* LaTaO4 in I41/a, at 1.5 GPa: DFT-r2SCAN volume 14.0 Å³ per atom [expt.: LaTaO4 (Cmc21) at ambient pressure: volume = 13.61 Å³/atom (diffraction)]
* orthorhombic Pd4Sn in #65: DFT-r2SCAN density 10.39 g/cm³, mean distance to the nearest neighbour 2.659 Å, lattice constant a 3.998 Å, lattice constant c 3.909 Å, mean distance from the Sn site to its 8 nearest neighbours 2.661 Å
* trigonal Ga2InAs3 in #156: DFT-PBEsol lowest optical phonon at the zone centre (negative if imaginary) 42.96 cm⁻¹, mean lattice thermal conductivity at 300 K 17.10 W/(m K), lattice thermal conductivity across the c axis at 300 K 18.26 W/(m K), lattice thermal conductivity along the c axis at 300 K 14.78 W/(m K), mean lattice thermal conductivity at 300 K with a single isotope of each element 17.25 W/(m K)
* rhombohedral BaB2GeO6 in #148, +1.5% uniaxial strain along [0001]: DFT-PBEsol volume 11.8 Å³ per atom
* chalcopyrite CuInSe2 in #122, +1.6% biaxial strain in the (110) plane: r2SCAN0 volume 24.8 Å³ per atom [expt.: unstrained CuInSe2 (I-42d): volume = 24.26 Å³/atom (diffraction)]
* monoclinic In4GaN5 in #12, on the lattice of Sc4GaN5: HISS calculated smallest direct gap 2.945 eV [expt.: Ga0.2In0.8N (alloy, P63mc): band gap = 0.98 eV (film, 10 K, photoluminescence)]
* tetragonal BeCdGe2As4 in #121: PET-OMat-S (machine-learned potential) lowest optical phonon at the zone centre (negative if imaginary) 63.96 cm⁻¹
* SnSi7 in P-4m2, on the lattice of GeSi7: MGGAC calculated smallest direct gap 0.792 eV
* tetragonal AgAuCdGeTe4 in #82: DFT-r2SCAN formation energy -0.18 eV per atom
* rhombohedral MgZn3SeTe3 in #160: DFT-PBEsol static dielectric constant 10.3
* hexagonal Ta2Ti2MoP5 in #187: DFT-HSE06 density of states within about 0.2 eV of the Fermi level 0.285 states/eV per atom, spin polarisation near the Fermi level -35.49 %, largest spin moment on one atom 0.558 μB
* tetragonal MgLi2TiSe4 in #82: DFT-r2SCAN volume 24.9 Å³ per atom
* tetragonal Nb2VAu2 in #139: DFT-PBEsol formation energy -0.14 eV per atom
* SiS2 in Pna21: PBEsol+D3(BJ) (remark: doubtful: it includes the strain energy of another functional's geometry) energy relative to the I-42d structure 23.78 meV/atom
* tetragonal RbLi2SeCl in #107: vdW-DF2 lowest optical phonon at the zone centre (negative if imaginary) 68.49 cm⁻¹
* MoRu2Co in P4/mmm, on the lattice of TaRu2Co: DFT (LDA) calculated band gap 0.00 eV
* cubic Ba3AsCl3 in #221: PET-OMAD-S (machine-learned potential) bulk modulus 29 GPa
* rhombohedral KSmTe2 in #166: DFT-HSE06 (remark: doubtful) calculated band gap 0.39 eV
* orthorhombic GaAlB2P4 in #38: PBEsol+D3(BJ) lowest optical phonon at the zone centre (negative if imaginary) 94.76 cm⁻¹
* In2Al5P7 in I-4m2, on the lattice of In2Al5As7: HISS+SOC calculated smallest direct gap 2.532 eV
* orthorhombic Ga2AlP3 in #25: DFT-r2SCAN formation energy -0.60 eV per atom
* KCsMg2P2 in P4mm: PET-OMat-S (machine-learned potential) volume 28.1 Å³ per atom
* monoclinic In2TeS4 in #12, -2.25% biaxial strain in the (001) plane, other dimensions held: PBEsol+D3(BJ) (remark: doubtful: it relaxed to a cell whose proportions differ from the given one's by over 8%) energy relative to the unstrained cell 6.836 meV/atom, mean in-plane stress, positive in tension -2.160 GPa
* RhAg in Pm-3m: MACE-MPA-0 (machine-learned potential) (remark: without LO-TO splitting) highest zone-center phonon frequency 176 cm⁻¹